Simulation summary

PET-MAD-S 1.6 (machine-learned potential) run on Sc₄Te₃Se (Cmmm, #65), Imma site ordering, fraction of unlike pairs = 42% finished: volume = 24.1 A^3/atom
r2SCAN meta-GGA run on SiSn (F-43m), +1.5% biaxial strain in the (111) plane finished: volume = 27.8 A^3/atom
DFT (PBEsol) run on Ta4IrAg3 (Pmmm) finished: volume = 16.5 A^3/atom
r2SCAN+D3(BJ)-ATM run on Ti₈AgPdZn₂ (I4/mmm, #139) finished: volume = 16.1 A^3/atom
HSE06 hybrid DFT run on TiWN (P4/nmm, #129) finished: volume = 11.8 A^3/atom
HSE06 hybrid DFT run on Fe₃Al₂Si₄ (Cmcm, #63) finished: volume = 12.0 A^3/atom; vs experiment: volume 12.81 Å³/atom (293 K, diffraction)
DFT (PBEsol) run on LaBiFe₂O₆ (Pmn2₁, #31) (remark: doubtful) finished: volume = 11.2 A^3/atom
r2SCAN meta-GGA run on Ba₂AlBi₅ (I4mm, #107) finished: volume = 34.3 A^3/atom